Task: estimate the DFT-r2SCAN result for AgTiZr [I4mm].
Answer: theoretical density 7.14 g/cm3, E_hull (compound itself excluded from the hull) 31 meV atom⁻¹, atomization energy per atom 4.47 eV atom⁻¹ and total DOS at the Fermi energy 0.50 per eV per atom

Q: What does r²SCAN+rVV10 give for CrMn4S5 [C222_1]?
A: The magnetic moment per atom is 0.00 μB per atom.

Task: estimate the r²SCAN+rVV10 result for MnBr2 (manganese bromide) [P-3m1].
Answer: maximum local magnetic moment 4.49 μB, μ0M 0.00 T and energy by which FM order is favored over the best competing order -4 meV per magnetic atom
In the lab, it shows an ordered moment of 5 μB (CdI2 type, for Mn).

Task: estimate the r²SCAN+D4 result for Pt2Te3 [R-3m].
Answer: volume 24.1 Å³/atom
As measured, it has a volume of 23.54 Å³/atom (diffraction).

Task: estimate the r²SCAN+rVV10 result for K3LaSb2 [I-42d].
Answer: magnetic moment per atom 0.00 μB per atom

Q: What does r²SCAN+U give for FeLaO2 [R-3m]?
A: The theoretical density is 5.08 g/cm3.

Task: estimate the PBE linear response result for Co4Mn2NbGe [P4/mmm] (transition: Curie).
Answer: Weiss constant θ from linear-response Jij 801 K, linear-response magnon bandwidth W 679 meV and spin-wave stiffness D from linear response 444 meV Å²

Task: estimate the DFT-HSE06 result for Na2HfO3 [Immm].
Answer: volume 11.9 Å³/atom